formula & symmetry & system & functional & remark & volume [Å³/atom] & lab value \\
\hline
MoPd2 & Cmcm & - & DFT-PBEsol & - & 14.6 & - \\
TiRuSi & Pnma & -4.5% (001) biaxial strain & DFT-r2SCAN & - & 13.9 & unstrained TiRuSi (Ima2): volume 14.16 Å³/atom (diffraction) \\
AuIn2SnBi & P3m1 & +3% (0001) biaxial strain & SCAN+rVV10 & - & 27.2 & - \\
Nb2AlN & P63/mmc & -2.4% (10-10) biaxial strain & DFT-HSE06 & - & 13.4 & - \\
C10F8 & P21/c & - & rVV10 & doubtful: two programs disagree under rVV10 & 12.0 & volume 11.76 Å³/atom (100 K, diffraction) \\
CdTaNi2 & P4/mmm & - & DFT-HSE06 & - & 15.0 & - \\
ZnCoSe2 & P-4m2 & - & optB88-vdW & not the ground state & 22.0 & - \\
Ti6Co5Ir & Immm & +1% axial strain in the [010] direction & DFT-HSE06 & - & 14.0 & - \\
C14H12CoN2O10 & P-1 & - & r2SCAN+rVV10 & - & 9.1 & volume 9.77 Å³/atom (293 K, diffraction) \\
D0a NbPt3 & - & +1% (100) biaxial strain & DFT-PBEsol & - & 15.5 & unstrained NbPt3 (P21/m): volume 15.35 Å³/atom (diffraction) \\
Y2CuAgSe4 & C2/m & ordered C2/m structure with 0% unlike-atom pairs & MACE-MPA-0 (machine-learned potential) & - & 25.3 & - \\
Ti4InN2S & P-6m2 & +2.4% (11-20) biaxial strain & HSEsol & - & 13.2 & - \\
Ca2SrCuO4 & Cmmm & - & DFT (LDA) & - & 13.5 & - \\
Li3TaNb2Co3Al3 & Cc & - & DFT-PBEsol & - & 13.3 & - \\
MgHfZnCd & Pmmm & - & PET-OMAD-S (machine-learned potential) & - & 18.8 & - \\
HfV2WO10 & P4 & under 2.5 GPa pressure & PET-MAD-S 1.6 (machine-learned potential) & - & 12.7 & - \\
MnCo3Al2 & P4/mmm & - & SevenNet-l3i5 (machine-learned potential) & - & 11.5 & - \\
CS2 & P42/mnm & under 4 GPa pressure & DFT (LDA) & - & 18.6 & - \\
Ba5Bi4 & Cmce & at 0.5 GPa & DFT-PBEsol & - & 41.0 & - \\
MgHf4Co5 & P4/mmm & - & DFT-PBEsol & - & 14.7 & - \\
Ni10CuPd & P-6m2 & - & EAM (force field) & - & 11.5 & - \\
ordered GaSi0.5Ge0.5O3 & P31m & under 6 GPa pressure & DFT-r2SCAN & - & 11.6 & - \\
Co6NiGe4 & P3m1 & - & DFT-HSE06 & doubtful & 12.6 & - \\
ThPb & P4/mmm & - & PBEsol+SOC & - & 28.8 & ThPb (I41/amd): volume 29.15 Å³/atom (diffraction) \\
Nb2PdS4 & C2/m & - & HISS & - & 17.7 & - \\
Sb2STe2 & P2/m & -1% axial strain in the [010] direction & HSE06+D3 & - & 29.7 & - \\
AgZn2GaS4 & Fmm2 & - & MACE-MPA-0 (machine-learned potential) & - & 21.2 & - \\
Ta8Ni3Pt & Ibam & - & EAM (force field) & - & 16.0 & - \\
LiNbIrAl & F-43m & - & WC & - & 14.4 & - \\
CS14 & R-3m & under 6 GPa pressure & HSE06+D3(BJ) & - & 19.4 & CS14 (R-3m) at ambient pressure: volume 25.30 Å³/atom (diffraction) \\
InLaS2 & R-3m & - & OFR2 & - & 27.0 & - \\
C2H8ClN5O & P-1 & at 6 GPa & HSE06+D3 & - & 7.8 & C2H8ClN5O (P-1) at ambient pressure: volume 9.67 Å³/atom (120 K, diffraction) \\